r²SCAN run on InGa5B2N8 in No. 160 finished: hole effective mass m_h* harmonically averaged over directions = 0.680 m_e
GGA-PBEsol run on Cu4Zr2Se3S3 in No. 8, -1.5% biaxial strain in the (001) plane (remark: without LO-TO splitting) finished: highest phonon wavenumber at q = 0 (without LO–TO splitting) = 360 cm-1
GGA-PBEsol run on Ba2LuVO6 in No. 225 finished: static k value = 85
r²SCAN run on TaVB4 in P6/mmm finished: C33 = 479.9 GPa, C44 = 229.1 GPa, ν_VRH = 0.195, longitudinal wave speed c_L in a polycrystal = 8.259 km/s, polycrystalline transverse sound velocity = 5.083 km/s, Debye temperature from elastic constants = 819.1 K
PET-OMAD-S (machine-learned potential) run on CsKPdH2 in No. 107 finished: lowest q = 0 optical phonon frequency ν_opt (minus sign if imaginary) = 26.72 cm-1
r2SCAN+SOC run on AuAg4In in No. 156 (remark: doubtful) finished: DOS near E_F (about ±0.2 eV) = 0.256 states/eV per atom
HISS run on Na2Ga2SSe3 in No. 5 finished: mean atomic volume = 25 Å3/atom
r²SCAN run on Cd5Se3Te2 in Imm2, +1.6% biaxial strain in the (010) plane (remark: without LO-TO splitting) finished: highest phonon wavenumber at q = 0 (without LO–TO splitting) = 185 cm-1
DD-r2SCANH run on HgTe in P3221, +1% biaxial strain in the (11-20) plane finished: calculated minimum direct energy gap = 1.620 eV [observed: unstrained HgTe (F-43m): band gap 0 eV (a semimetal, at an unstated temperature)]
LDA run on InB3As4 in No. 115 finished: calculated band gap E_g = 0.0 eV
GGA-PBEsol run on Ga4Al2P3As3 in No. 115 finished: hole effective mass m_h* harmonically averaged over directions = 0.202 m_e, Hill-averaged shear modulus G_H = 45.92 GPa, VRH-averaged elastic modulus E = 115.1 GPa, C11 = 148.2 GPa, C12 = 29.02 GPa
GGA-PBEsol run on Y4ZrNbZn6 in C2/m finished: calculated band gap E_g = 0.0 eV
MS-B86bl run on NaLiSeO4 in I-4 finished: formation energy = -1.3 eV atom⁻¹
HSE run on Mg3BN3 in No. 123 (remark: doubtful) finished: hole effective mass m_h* harmonically averaged over directions = 0.975 m_e
GGA-PBEsol run on alpha-AgGaO2 in No. 166 finished: unit cell dimension a = 2.987 Å, lattice parameter c = 18.55 Å, calculated density = 7.286 g cm⁻³, mean distance to the closest neighbouring atom = 2.019 Å, d_min(Ga–first shell) = 1.997 Å, maximum distance from Ga to its first-shell neighbors = 1.997 Å [observed: a = 2.989, c = 18.534 Å (3-layer polytype, powder)]
PET-MAD-S 1.6 (machine-learned potential) run on SrPdAuAg in No. 119 (remark: without LO-TO splitting) finished: highest phonon wavenumber at q = 0 (without LO–TO splitting) = 160 cm-1